AlGa4ScN6 in P3m1, #156 was studied in PBE, where its directional harmonic mean hole mass ⟨1/m_h*⟩⁻¹ equals 0.671 m₀.
SnGeO4 in P21/c, #14 (biaxial ε_∥ = +1%, (001) plane) was studied in rigid-ion Morse (force field), where its strain-induced change in total energy equals 2.981 meV/atom and its mean in-plane stress (negative in compression) equals 4.430 GPa.
Within LDA, NbK3O8 in I-42m, #121 (remark: doubtful: it includes the strain energy of another functional's geometry) is found to have a formation energy of -1.65 eV atom⁻¹.
Ti4Si3Ge in Fmmm was studied in PBEsol, where its atomic volume equals 14.5 Å³ per atom.
YTaO4 in P21 (+2.4% biaxial strain in the (001) plane) was studied in PBEsol (remark: doubtful), where its directional harmonic mean hole mass ⟨1/m_h*⟩⁻¹ equals 2.551 m₀.
AlGa3O6 in R3, #146 was studied in PBE, where its atomic volume equals 9.8 Å³ per atom.
Within PET-OMAD-S (machine-learned potential), ZrAlCN in P4/mmm, #123 ((001) in-plane biaxial strain of +1.5%, no out-of-plane cell relaxation) is found to have a frequency of the lowest Γ-point optical mode (negative values denote imaginary frequencies) of 101.8 cm⁻¹.
TiScN2 in P4/mmm, #123 (P = 15 GPa) was studied in PBEsol (remark: without LO-TO splitting), where its highest-frequency Γ mode without LO–TO splitting equals 658 cm⁻¹.
Within rev-vdW-DF2, Hf2Si in R-3m (on the lattice of Ti2Si) is found to have a bulk modulus K of 201 GPa.
Within LDA, SnZnCu2O4 in P-3m1, #164 (P = 4 GPa) is found to have an atomic volume of 12.2 Å³ per atom.
Within B3PW91, K2BaS2 in P-3m1, #164 (-0.5% axial strain in the [11-20] direction) is found to have a calculated smallest direct gap of 4.356 eV.
Within LDA, InScN2 in C2/m, #12 (remark: doubtful) is found to have a CBM effective mass of 0.42 m₀.
Within PBEsol, ZrHf5CN5 in Cm, #8 (-0.8% axial strain in the [001] direction) is found to have an atomic volume of 11.6 Å³ per atom.
alpha-Zr in P63/mmc (-1% uniaxial strain along [11-20]) was studied in EAM (force field) (remark: without LO-TO splitting), where its highest-frequency Γ mode without LO–TO splitting equals 182 cm⁻¹.
NaI in Fm-3m (+2.4% biaxial strain in the (110) plane, other dimensions held) was studied in PW91, where its calculated electronic band gap equals 3.44 eV. When unstrained NaI (Fm-3m) is measured, the band gap is 5.86 eV.
In2NSb in Cm, #8 (-2.4% axial strain in the [100] direction) was studied in r2SCAN (remark: doubtful: the average over energy may be far from the value at the Fermi level itself, and can even change the other way), where its DOS within ~0.2 eV of E_F equals 0.149 states/eV per atom.
SiGe in C2/m, #12 was studied in GFN1-xTB (tight binding), where its atomic volume equals 23.1 Å³ per atom.
Mo2WNbSe8 in P3m1, #156 (biaxial ε_∥ = -3%, (0001) plane) was studied in GFN1-xTB (tight binding), where its DOS within ~0.4 eV of E_F equals 0.299 states/eV per atom, its strain-induced change in total energy equals 17.36 meV/atom and its mean in-plane stress (negative in compression) equals -5.103 GPa.
rocksalt SiC was studied in non-SCC DFTB (tight binding), where its energy difference ΔE with respect to the R3m phase equals 896.7 meV/atom.
ZrGeTe in P4/nmm, #129 (+2.4% axial strain in the [001] direction) was studied in PBE+D3(BJ), where its frequency of the lowest Γ-point optical mode (negative values denote imaginary frequencies) equals 96.62 cm⁻¹.
BiGaAg6 in Pmm2, #25 was studied in PBEsol, where its formation energy equals 0.09 eV atom⁻¹.
Within PBE, wurtzite GeC is found to have a formation energy of 0.38 eV atom⁻¹.
Sn7Ge in P-43m, #215 (biaxial ε_∥ = -0.75%, (110) plane) was studied in PET-OMAD-S (machine-learned potential), where its strain-induced change in total energy equals 0.872 meV/atom and its mean in-plane stress (negative in compression) equals -0.551 GPa.
Within PBE+U, V3Cd2O8 in C2/m, #12 is found to have a magnetization M of 0.23 μB/atom.
Within PBE+D3(BJ), MoSTe in R3m (-1.2% biaxial strain in the (0001) plane) is found to have a frequency of the lowest Γ-point optical mode (negative values denote imaginary frequencies) of 162.0 cm⁻¹.
La2BiAlO6 in P4/mmm was studied in PBE, where its volumetric mass density equals 7.008 g/cm^3, its average nearest-neighbor distance ⟨d_NN⟩ equals 2.137 Å, its lattice parameter a equals 4.211 Å, its c lattice constant equals 8.148 Å and its mean Bi-site bond distance (CN = 6) equals 2.169 Å.
Within PBEsol, Ga8P7As in R3, #146 (biaxial ε_∥ = +2%, (0001) plane) is found to have an ε_⊥ (normal to the (0001) plane) of -1.004 %.
Within r2SCAN, AlMn2B2 MAB phase (remark: doubtful: it includes the strain energy of another functional's geometry) is found to have a formation energy of -0.35 eV atom⁻¹.
wurtzite MgTe in P63mc, #186 (biaxial ε_∥ = -3.6%, (0001) plane) was studied in LDA, where its strain-induced change in total energy equals 17.70 meV/atom and its mean in-plane stress (negative in compression) equals -2.455 GPa.
PdSe2 in Pa-3 was studied in PBE, where its lattice parameter a equals 6.268 Å, its volumetric mass density equals 7.131 g/cm^3 and its average nearest-neighbor distance ⟨d_NN⟩ equals 2.503 Å. Measurements on PdSe2 (distorted pyrite-type orthorhombic, Pbca) find a density of 6.77 g/cm³.
GaNi2 in P63/mmc, #194 was studied in LDA (remark: doubtful), where its DOS within ~0.2 eV of E_F equals 0.454 states/eV per atom.
Within PBE, NaTl-type ZnLi is found to have an atomic volume of 14.7 Å³ per atom. Experiment gives it a volume of 15.14 Å³/atom (diffraction).